Computed values

At the r2SCAN meta-GGA level, CuNi6S8 (R-3) shows a volume of 15.8 Å³/atom.
According to r2SCAN meta-GGA, CeRuGe3 (Pm-3n) has a volume of 18.5 Å³/atom.
According to r2SCAN+U, Pu2KF6 (I4/mmm) has a volume of 16.9 Å³/atom.
According to r2SCAN meta-GGA, Zn2Au2AgMg (P-3m1) has a volume of 16.4 Å³/atom.
According to r2SCAN+U, RbNpTiO5 (C2/c) has a volume of 17.0 Å³/atom.
According to r2SCAN meta-GGA, Pd6MnTe (P4/mmm) has a volume of 15.8 Å³/atom.
According to r2SCAN meta-GGA, ZnAu3Pd6 (P21/m) has a volume of 15.5 Å³/atom.
Experimentally, C11H8O4 (P-1) has a volume of 10.00 Å³/atom (173 K, diffraction). At the r2SCAN+rVV10 level, C11H8O4 (P-1) shows a volume of 9.4 Å³/atom.